- BeCu3Te4 (P-43m): r2SCAN meta-GGA K0 61 GPa
- CrB-type ScSi: mBEEF near-Fermi-level density of states (DOS, window half-width ≈ 0.2 eV) 0.487 states/eV per atom, average vF 4.568 10⁵ m/s
- CuHgGe2P3As (P1): PET-OMat-S (machine-learned potential) E_f 0.0 eV per atom
- AgAlO2 (P63/mmc): DFT (PBEsol) c33 499.0 GPa, c44 20.10 GPa, Poisson's ratio (Voigt–Reuss–Hill average) 0.333
- Ba₃CdO₄ (Amm2): Hartree-Fock median energy of optical excitations 17.51 eV
- Sn₂Sb₂Te₅ (P-3m1): rev-vdW-DF2 atomic volume 33 Å^3/atom
- Fe₇InN₂ (Fm-3m), (001) in-plane biaxial strain of +0.75%: HISS calculated Eg 0.0 eV
- Y₃Au₄As₄ (Immm): vdW-DF3-opt2 near-Fermi-level density of states (DOS, window half-width ≈ 0.4 eV) 0.416 states/eV per atom
- La2NiCdO6 (R-3), R-3 order with 57% unlike pairs: optB86b-vdW+U calculated Eg 1.2 eV
- GeSc₄Se₇ (P-3m1), +1.5% uniaxial strain parallel to [11-20]: rev-vdW-DF2 calculated Eg 0.9 eV
- Sc₄Sb₃Se (Cmmm), (001) in-plane biaxial strain of -0.5%: PET-OMAD-S (machine-learned potential) ΔE vs. the undeformed cell 0.508 meV per atom, mean in-plane stress σ∥ (positive = tensile) -0.702 GPa
- Sc₄SnSb₂Se (I-42m): HSE12s calculated Eg 1.0 eV
- Pt2NiSi (Fmmm), on the lattice of Pt2NiGe: r2SCAN meta-GGA (remark: doubtful: the average over energy may be far from the value at the Fermi level itself, and can even change the other way) near-Fermi-level density of states (DOS, window half-width ≈ 0.4 eV) 0.527 states/eV per atom
- C₁₂H₁₄Cl₂P₂O₈ (P-1): r²SCAN+D3(BJ) theoretical density 1.730 g/cm^3, avg. NN distance rNN 1.212 Å, unit cell dimension a 5.825 Å, b 7.002 Å, length of lattice vector c 10.38 Å, average nearest-neighbor distance at the 3-coordinate P site 1.717 Å
- ordered Al₀.₂Sc₀.₈N (I4/m): DFT (PBEsol) lowest zone-center optical phonon frequency (negative if imaginary) 103.9 1/cm
- ZrAgAl (P-62m): DFT (PBEsol) c33 171.1 GPa, c44 76.66 GPa, Poisson's ratio (Voigt–Reuss–Hill average) 0.305, longitudinal acoustic velocity (polycrystalline average) 5.386 km/s, aggregate shear-wave velocity VS 2.856 km/s, Debye temperature from elastic constants 360.5 K
- Zr2MnRh (Cmmm): r2SCAN meta-GGA atomic volume 17 Å^3/atom
- GaAl₂As₃ (P3m1), +3.6% biaxial strain parallel to (0001), zero out-of-plane strain: GFN1-xTB (tight binding) ΔE vs. the undeformed cell 24.29 meV per atom, mean in-plane stress σ∥ (positive = tensile) 4.384 GPa
- InAl₂N₂Sb (Cm): r2SCAN meta-GGA atomic volume 18 Å^3/atom
- Tl₂SnF₂Cl₄ (C2/m), (001) in-plane biaxial strain of +2%: r²SCAN+rVV10 reciprocal of the direction-averaged inverse hole effective mass 0.748 m_0, ΔE vs. the undeformed cell 0.812 meV per atom, mean in-plane stress σ∥ (positive = tensile) 0.370 GPa
- Nb₅VCoAu (Pmm2): DFT (PBEsol) near-Fermi-level density of states (DOS, window half-width ≈ 0.2 eV) 1.208 states/eV per atom
- MgFe2O3 (C2/m): r2SCAN meta-GGA theoretical density 5.322 g/cm^3, avg. NN distance rNN 2.067 Å, unit cell dimension a 5.248 Å, b 8.938 Å, length of lattice vector c 5.136 Å, interaxial angle β in the conventional cell 107.6 deg
- Ti3Cu4 (I4/mmm), +1.2% biaxial strain in the (001) plane: DFT (PBEsol) (remark: doubtful) mean in-plane stress σ∥ (positive = tensile) 2.693 GPa
- Zr3MnAl3Si2 (P-62m): HSE06 hybrid DFT E_f -0.5 eV per atom
- Zn2PbSe4 (I-42m): r2SCAN meta-GGA (remark: without LO-TO splitting) highest optical phonon frequency at Γ 211 1/cm
- K₈AgAuBr₆ (Immm): DFT (PBEsol) calculated Eg 2.2 eV
- TiRuBr6 (P-31m), -0.5% biaxial strain in the (0001) plane: rev-vdW-DF2 ΔE vs. the undeformed cell 0.286 meV per atom, mean in-plane stress σ∥ (positive = tensile) -0.170 GPa
- CaC2 (I4/mmm), +4.5% biaxial strain in the (001) plane: SevenNet-0+D3(BJ) (machine-learned potential) atomic volume 17 Å^3/atom; vs measured: unstrained CaC2 (P-1): volume = 16.32 Å³/atom (diffraction)
- VCrMnGe (F-43m): r²SCAN-L (remark: doubtful) total magnetic moment per atom 0.5 Bohr magnetons per atom
- SnSe (P2₁/m), -1% uniaxial strain parallel to [100]: r²SCAN+rVV10 electron effective mass 0.19 m_0
- Ta₂Nb₄As₃Bi₃ (Cm), (100) in-plane biaxial strain of +3%: SOGGA near-Fermi-level density of states (DOS, window half-width ≈ 0.4 eV) 0.444 states/eV per atom
- SrRhIrGe₂ (I-4m2): N12 E_f -0.7 eV per atom